Calculated properties

Mg2Ni3O5 (magnesium nickel oxide) (P2_1/m, no. 11) by r2SCAN+U => calculated least direct gap 3.84 eV
K3AgO (potassium silver oxide) (Pm-3m, no. 221) by HSE => calculated least direct gap 1.48 eV
Al2O2Se (Cmc2_1, no. 36) by HSE => calculated least direct gap 3.05 eV, calculated band gap with spin-orbit coupling 3.00 eV
SrZn2As2O8 (P2_1/c, no. 14) by HSE => calculated least direct gap 5.08 eV
Na2SeO4 (Cmcm) by HSE => calculated least direct gap 5.78 eV, density 3.19 g/cm³, energy above competing phases 17 meV/atom; vs measured: Na2SeO4 (orthorhombic, Fddd): density 3.213 g/cm³
InMg2SbTe2 (P3m1, no. 156) by HSE => calculated least direct gap 1.42 eV
GeNbCl8 (Cmmm, no. 65) by HSE => calculated least direct gap 2.17 eV
CsIn5Te4O12Br8 (P1, no. 1) by r2SCAN+rVV10 => calculated least direct gap 3.65 eV
CuVO2 (copper vanadium oxide) (C2/m, no. 12) by r2SCAN+U => calculated least direct gap 1.03 eV
AlCl3 (R-3c) by HSE => calculated least direct gap 4.71 eV
BeAlRhSe4 (Imma) by HSE => calculated least direct gap 1.79 eV
nitrogen(III) fluoride (I-43d, no. 220) by HSE => calculated least direct gap 9.17 eV
ZnBe3Se4 (zinc beryllium selenide) (P3m1, no. 156) by r2SCAN+rVV10 => calculated least direct gap 3.37 eV
Sc2Ni2SnTe (P-4m2) by HSE => calculated least direct gap 0.24 eV
SnBeAsP (Cc, no. 9) by HSE => calculated least direct gap 1.54 eV, density 4.65 g/cm³, energy above competing phases 10 meV/atom
ordered W0.75Mo0.25Se2 (P-6m2, no. 187) by HSE => calculated least direct gap 1.64 eV
Mg2HgTe3 (I-4m2) by HSE => calculated least direct gap 1.87 eV, calculated band gap with spin-orbit coupling 1.59 eV
silicon phosphide (P6_3/mmc, no. 194) by HSE06+D3 => calculated least direct gap 2.24 eV, density 2.54 g/cm³, energy above competing phases 40 meV/atom; vs measured: SiP (Cmc21): band gap 1.71 eV, density 2.4 g/cm³ (powder)
lithium bismuthate (R-3, no. 148) by HSE => calculated least direct gap 2.85 eV; vs measured: LiBiO3 (Pccn): band gap 1.63 eV
layered perovskite calcium pyroniobate (P2_1, no. 4) by HSE => calculated least direct gap 4.70 eV, calculated band gap with spin-orbit coupling 4.69 eV, density 4.49 g/cm³, energy above competing phases -20 meV/atom; vs measured: density 4.39 g/cm³; Ca2Nb2O7 (phase not stated): band gap 4.3 eV (powder)
beta-gallium(III) oxide (C2/m, no. 12) by HSE => calculated least direct gap 4.20 eV; vs measured: smallest direct gap 4.9 eV (β, ARPES)
ZnHfN2 (zinc hafnium nitride) (Pmc2_1, no. 26) by GGA-PBEsol => calculated least direct gap 2.96 eV
barium tetraborate (R32, no. 155) by HSE => calculated least direct gap 6.26 eV
PdAsSe (Pbcn, no. 60) by HSE => calculated least direct gap 1.25 eV
CoSbS (Pbca) by HSE => calculated least direct gap 1.34 eV; vs measured: band gap 0.69 eV (polycrystal, Arrhenius slope of the intrinsic resistivity above 700 K)
NdAsO3 (P2_1/m, no. 11) by HSE (remark: 4f levels left out) => calculated least direct gap 3.90 eV, calculated band gap with spin-orbit coupling 3.89 eV
Nb12WO33 (niobium tungsten oxide) (C2, no. 5) by HSE => calculated least direct gap 3.67 eV, density 4.80 g/cm³, energy above competing phases -6 meV/atom
Mg2Ta2V2O9 (P-3c1) by HSE => calculated least direct gap 2.63 eV, calculated band gap with spin-orbit coupling 2.53 eV
praseodymium borate (C2/c, no. 15) by HSE (remark: 4f levels left out) => calculated least direct gap 6.47 eV
BePt2O5 (beryllium platinum oxide) (Cmcm, no. 63) by HSE => calculated least direct gap 3.24 eV, density 9.34 g/cm³, energy above competing phases 129 meV/atom
ordered InAs0.2P0.8 (Cmc2_1, no. 36) by HSE => calculated least direct gap 1.27 eV
cesium ferrate(VI) (Pnma, no. 62) by r2SCAN+U => calculated least direct gap 2.15 eV